{"compound": "KCu3O2", "space_group": "P-3m1", "method": "HSE06", "formation energy [eV/atom]": -0.74}
{"compound": "Lu2FeO5", "space_group": "C2/c", "method": "r2SCAN+U", "average volume per atom [Å^3/atom]": 11.9}
{"compound": "wülfingite (zinc(II) hydroxide)", "method": "r2SCAN+rVV10", "theoretical density [g/cm³]": 3.21, "ΔE vs. competing phases [meV per atom]": 8, "cohesive energy E_c [eV/atom]": 3.71, "expt.": "density = 3.053 g/cm³ (ε)"}
{"compound": "RbNdTe4", "space_group": "P4/nbm", "method": "PBE", "formation energy [eV/atom]": -0.96}
{"compound": "CaBe2Si2 (calcium beryllium silicide)", "space_group": "I4/mmm, tetragonal", "method": "PBE", "theoretical E_gap [eV]": 0.00}
{"compound": "InAlSnCl6", "space_group": "P1", "method": "r2SCAN", "average volume per atom [Å^3/atom]": 33.4}
{"compound": "CsSrF3", "space_group": "R-3c", "method": "HSE06", "theoretical E_g^dir [eV]": 8.50}
{"compound": "Bi2O3S2Sr2", "space_group": "C2, monoclinic", "method": "r2SCAN", "optical dielectric constant calculated with r2SCAN": 5.70}
{"compound": "Mg2SSe", "space_group": "R-3m, rhombohedral", "method": "r2SCAN+rVV10", "average volume per atom [Å^3/atom]": 18.9}
{"compound": "Ag3Co4O8 (silver cobalt oxide)", "space_group": "R-3m, rhombohedral", "method": "r2SCAN", "average volume per atom [Å^3/atom]": 10.5}
{"compound": "BaWO4", "space_group": "P21", "method": "PBE0", "formation energy [eV/atom]": -2.60, "expt.": "BaWO4 (I41/a): formation enthalpy = -407.7 kcal/mol, or -2.947 eV/atom (298 K)"}
{"compound": "AlC2NaO6", "space_group": "R3, rhombohedral", "method": "r2SCAN", "shear modulus of elasticity [GPa]": 40, "E [GPa]": 100}
{"compound": "PbPdCl6 (lead palladium chloride)", "space_group": "R-3m, rhombohedral", "method": "r2SCAN+rVV10", "average volume per atom [Å^3/atom]": 25.8}
{"compound": "Al2C3N6", "space_group": "C2/m, monoclinic", "method": "r2SCAN+D4", "net magnetization [μB/atom]": 0.00}
{"compound": "SrCeN2 (strontium cerium nitride)", "space_group": "Pmmm, orthorhombic", "method": "r2SCAN", "optical dielectric constant calculated with r2SCAN": 9.73}
{"compound": "Cr3Ti3O8 (chromium titanium oxide)", "space_group": "R-3m, rhombohedral", "system": "double counting: fixed, kelvin: 600", "method": "PBEsol+DMFT at 600 K with a fixed double counting", "magnetic-ion contribution to the states at the poorer edge of the DMFT gap (0 if there is no gap or a wide band sets it) [%]": 0.0}
{"compound": "RuReO4 (ruthenium rhenium oxide)", "space_group": "I4_1md, tetragonal", "method": "PBEsol", "formation energy [eV/atom]": -1.32}
{"compound": "Na3O5PZn", "space_group": "Pna2_1, orthorhombic", "method": "r2SCAN", "optical dielectric constant calculated with r2SCAN": 2.50}
{"compound": "garnet-type Ca3In2O12Si3", "method": "HSE06", "formation energy [eV/atom]": -2.77}
{"compound": "B2Lu4O9", "space_group": "P2_1/c, monoclinic", "method": "PBEsol ΔSCF", "Ce³⁺ Stokes shift [eV]": 0.18}
{"compound": "VFe2B2 (vanadium iron boride)", "space_group": "Pmmn, orthorhombic", "method": "r2SCAN", "remark": "the magnetic order is undecided", "maximum atomic magnetic moment μ_max [μB]": 2.84, "volume magnetization μ_0M [T]": 1.26, "magnitude of the spin polarisation P at the Fermi energy [%]": 5, "ferromagnetic stabilization energy relative to the lowest competing magnetic order [meV per magnetic atom]": 2}
{"compound": "KNiO", "space_group": "C2/m", "method": "r2SCAN+rVV10", "maximum atomic magnetic moment μ_max [μB]": 0.61, "volume magnetization μ_0M [T]": 0.00, "ferromagnetic stabilization energy relative to the lowest competing magnetic order [meV per magnetic atom]": -10.3}
{"compound": "Li4MnO3 (lithium manganese oxide)", "space_group": "Cm, monoclinic", "method": "r2SCAN", "maximum atomic magnetic moment μ_max [μB]": 3.76, "volume magnetization μ_0M [T]": 0.00, "ferromagnetic stabilization energy relative to the lowest competing magnetic order [meV per magnetic atom]": -98}
{"compound": "LiNbO6Te", "space_group": "R3, rhombohedral", "method": "r2SCAN", "theoretical density [g/cm³]": 5.26, "ΔE vs. competing phases [meV per atom]": -13, "cohesive energy E_c [eV/atom]": 5.03}
{"compound": "K5YO4 (potassium yttrium oxide)", "space_group": "I-42m, tetragonal", "method": "HSE06", "theoretical E_g^dir [eV]": 3.83}
{"compound": "Li4SnO4", "space_group": "Cmcm", "method": "r2SCAN", "average volume per atom [Å^3/atom]": 10.4}
{"compound": "aluminum orthophosphate (AlPO4)", "space_group": "Cm, monoclinic", "method": "PBE", "theoretical E_g^dir [eV]": 5.57}
{"compound": "I3SiTl", "space_group": "Pna2_1, orthorhombic", "method": "r2SCAN+rVV10", "net magnetization [μB/atom]": 0.00}
{"compound": "cubic antiperovskite Ca3NP", "method": "r2SCAN", "average volume per atom [Å^3/atom]": 20.8, "expt.": "volume = 21.16 Å³/atom (diffraction)"}
{"compound": "MgAuAl intermetallic", "space_group": "P-62m, hexagonal", "method": "r2SCAN", "theoretical density [g/cm³]": 7.77, "ΔE vs. competing phases [meV per atom]": 38, "cohesive energy E_c [eV/atom]": 3.39, "density of states at the Fermi level [per eV per atom]": 0.33}
{"compound": "Co2SiP", "space_group": "Pmn21", "method": "r2SCAN", "E [GPa]": 342}
{"compound": "GdScSi2 (gadolinium scandium silicide)", "space_group": "Pmn2_1, orthorhombic", "method": "PBE", "theoretical density [g/cm³]": 5.31, "ΔE vs. competing phases [meV per atom]": 27, "cohesive energy E_c [eV/atom]": 5.03, "density of states at the Fermi level [per eV per atom]": 0.44}